First-principles data

Compound & Space group & System & Functional & Remark & Result & experiment \\
\hline
AgAuSnO$_2$ & C2/c & - & DFT (PBEsol) & - & volume 16 Å³ per atom & - \\
KBaSrO$_6$At & F$\bar{4}$3m & - & DFT (PBEsol) & without LO-TO splitting & top optical phonon 707 cm⁻¹ & - \\
TiWMn$_4$ & F$\bar{4}$3m & - & SevenNet-l3i5 (machine-learned potential) & - & lowest optical phonon at the zone centre (negative if imaginary) 83.12 cm⁻¹ & - \\
CdPb$_4$Se$_5$ & I4/mmm & -1% biaxial strain in the (110) plane & r2SCAN meta-GGA & - & mean electron mass 0.21 electron masses & - \\
Nb$_5$Ga$_3$C & P6$_3$/mcm & - & SevenNet-0 (machine-learned potential) & without LO-TO splitting & top optical phonon 518 cm⁻¹ & - \\
Mg$_3$NbIr$_4$ & P4/mmm & - & DFT-LDA & - & density of states within about 0.4 eV of the Fermi level 0.271 states/eV per atom & - \\
C$_2$H$_4$FNS & P$\bar{1}$ & at 2 GPa & TM & - & theoretical band gap 2.8 eV & - \\
BaNaAlF$_6$ & P312 & at 1.5 GPa & G0W0+BSE & - & binding energy of the lowest direct exciton 1.770 eV; energy of the lowest bright exciton 9.875 eV; refractive index at 589 nm with excitons 1.381 & - \\
KCaSn$_2$O$_6$ & Cmmm & - & DFT (PBEsol) & - & density of states within about 0.2 eV of the Fermi level 0.673 states/eV per atom & - \\
HfAg$_4$Zn & F$\bar{4}$3m & - & PET-OMat-S (machine-learned potential) & - & energy of formation 0.2 eV per atom & - \\
ordered Cd$_{0.5}$Mg$_{0.5}$Se$_{0.75}$Te$_{0.25}$ & P3m1 & - & r2SCAN meta-GGA & - & theoretical band gap 1.0 eV & - \\
Bi2O3 & P-421c & -0.5% uniaxial strain along [110] & HSE06 hybrid DFT & - & theoretical smallest direct gap 2.817 eV; energy relative to the unstrained cell 0.160 meV/atom; uniaxial stress, positive in tension -0.362 GPa & unstrained Bi2O3 (β, tetragonal, P-421c): band gap = 2.58 eV \\
NbW$_2$S$_3$Se$_3$ & P3m1 & - & HSEsol & - & density of states within about 0.2 eV of the Fermi level 0.208 states/eV per atom & - \\
Cd$_2$AuGaSe$_4$ & I$\bar{4}$2m & - & PET-MAD-S 1.6 (machine-learned potential) & - & energy of formation -0.6 eV per atom & - \\
CaPb$_2$Te$_3$ & Immm & - & r2SCAN meta-GGA & - & mean electron mass 0.17 electron masses & - \\
PdAuAgSn$_2$ & P3m1 & - & PET-OMat-S (machine-learned potential) & - & bulk modulus 80 GPa & - \\
TiMo$_2$ & P6$_3$/mmc & - & r2SCAN+rVV10 & - & volume 17 Å³ per atom & - \\
Pb3SnSeTe2S & Pmm2 & -0.8% biaxial strain in the (001) plane & DFT (PBEsol) & - & theoretical band gap 0.0 eV & - \\
Ti$_3$InN & Pm$\bar{3}$m & - & PET-OMAD-S (machine-learned potential) & - & energy of formation -1.0 eV per atom & - \\
RuPtNi$_4$Si$_6$ & Pmm2 & - & r2SCAN meta-GGA & - & energy of formation -0.5 eV per atom & - \\
rhombohedral beta-CuCNS & - & - & HSEsol & - & theoretical smallest direct gap 3.665 eV; median energy of the optical transitions 6.603 eV & CuCNS (rhombohedral beta-CuCNS, R3m): smallest direct gap = 3.84 eV (film, UV-vis absorption) \\
NiIr$_2$Cu$_{21}$ & P2/m & - & r2SCAN meta-GGA & - & volume 12 Å³ per atom & - \\
PtPd$_3$P & C2/m & -1% biaxial strain in the (001) plane & r2SCAN meta-GGA & - & lattice constant a 7.728 Å; lattice constant b 7.790 Å; lattice constant c 5.339 Å; density 12.09 g/cm³; mean distance to the nearest neighbour 2.380 Å; shortest distance from Pt to its first shell of neighbours 2.381 Å & - \\
V3Te2Se4 & Cm & - & r2SCAN+D3(BJ) & - & volume 21 Å³ per atom & - \\